DFT results

TiAlO3 [R3c, No. 161]
functional: SCAN
magnetic moment per atom: 0.2 Bohr magnetons per atom

FeCo2 [P-3m1, No. 164]
functional: rSCAN
magnetic moment per atom: 2.1 Bohr magnetons per atom

PdNi2 [P-3m1], (10-10) surface, 9.1 Å film
functional: DFT (PBE)
remark: doubtful
magnetic moment per atom: 0.6 Bohr magnetons per atom

Ni2MnIn [Fm-3m, No. 225], (110)-oriented surface, thickness t = 4.3 Å
functional: DFT (PBEsol)
magnetic moment per atom: 1.2 Bohr magnetons per atom

fcc nickel
functional: AM05
magnetic moment per atom: 0.6 Bohr magnetons per atom
experimental value: saturation moment per atom = 0.61 μB (fcc)

Heusler MnNi2Sb, (110)-oriented surface, thickness t = 6.3 Å
functional: DFT (PBEsol)
magnetic moment per atom: 1.1 Bohr magnetons per atom

silver (Ag), film with its surfaces parallel to the (0001) planes, ~7 Å thick, outermost Ag replaced by Ni
functional: DFT (PBEsol)
magnetic moment per atom: 0.4 Bohr magnetons per atom

tolbachite (CuCl2) [C2/m], sheet, 2 layers
functional: DFT-LDA
magnetic moment per atom: 0.3 Bohr magnetons per atom

MnFeTe2 [P-3m1, No. 164], (11-20)-oriented surface, thickness t = 8.3 Å
functional: RPBE
magnetic moment per atom: 1.7 Bohr magnetons per atom

Nb2WVO8 [P2/m]
functional: DFT (PBEsol)
magnetic moment per atom: 0.1 Bohr magnetons per atom

marcasite-type chromium diantimonide
functional: DFT (PBEsol)
remark: not the ground state
magnetic moment per atom: 0.7 Bohr magnetons per atom
experimental value: CrSb2 (I4/mcm): saturation moment per atom = 0.4 μB (saturation moment)

CuSiO3 [Cm]
functional: hybrid DFT (HSE06)
magnetic moment per atom: 0.2 Bohr magnetons per atom